First-principles data

PBEsol run on YInO3 [R32] (remark: doubtful) finished: hole effective mass mh* harmonically averaged over directions = 1.762 m_e
r2SCAN run on hexagonal germanium dioxide, (0001) slab, 9.6 Å thick finished: theoretical E_gap = 4.10 eV; vs observed: bulk GeO2 (hexagonal, quartz type, P3121): band gap = 6.6 eV
PBEsol run on SnGe2SeTe2 [P3m1, trigonal] finished: length of lattice vector a = 4.170 Å, lattice parameter c = 10.43 Å
PET-OMat-S (machine-learned potential) run on CuO [P42/mmc], (101) surface, 7.7 Å film finished: surface energy = 0.67 J/m²
PBEsol run on Ga3Os [P4_2/mnm, tetragonal], (001) slab, 10.1 Å thick finished: surface energy = 2.12 J/m²
r2SCAN run on ZrO2 (zirconia) [P4_2/nmc, tetragonal] finished: V/N = 11.3 Å³/atom; vs observed: volume = 11.16 Å³/atom (diffraction)
r2SCAN run on In2Pt8As [P4/mmm, tetragonal], Ga-on-In substitution (Ga_In), 1 out of 8 finished: density of electronic states g(E) within roughly 0.4 eV on either side of the Fermi level = 0.441 states/eV per atom
LDA run on MoWS3Se [Cm, monoclinic], nanosheet, 1L nanosheet (remark: doubtful) finished: electron affinity (EA) = 3.86 eV
PBEsol run on Ag3Sb [Pmmn, orthorhombic], (100) slab, 12.0 Å thick finished: density of electronic states g(E) within roughly 0.2 eV on either side of the Fermi level = 0.277 states/eV per atom
LDA run on 1T-PtSSe, nanosheet, 3-layer-thick film (remark: doubtful) finished: electron work function = 5.74 eV
SevenNet-l3i5 (machine-learned potential) run on CoRuGeSi [P2_1, monoclinic] finished: V/N = 13.0 Å³/atom
PBEsol run on Li2Ag2Cl3Br [R3m] finished: Debye temperature from elastic wave velocities = 198.5 K
PW91 run on VCr2O4 [Fd-3m, cubic] finished: density of electronic states g(E) within roughly 0.4 eV on either side of the Fermi level = 0.530 states/eV per atom, spin polarization near the Fermi level = 47.14 %, maximum local spin moment = 3.077 μB
PBE run on TaNbP2 [Imm2], neutral Nb vacancy, 36-atom cell, from the pure elements (remark: doubtful) finished: formation energy E_f = 4.49 eV
PBEsol run on orthorhombic platinum silicide, (001) slab, 11.9 Å thick finished: surface energy = 1.72 J/m²
PET-MAD-S 1.6 (machine-learned potential) run on PtCsRbI6 [F-43m, cubic], Ba-on-Rb substitution (Ba_Rb), 1 out of 4 finished: energy of substitution = -2.41 eV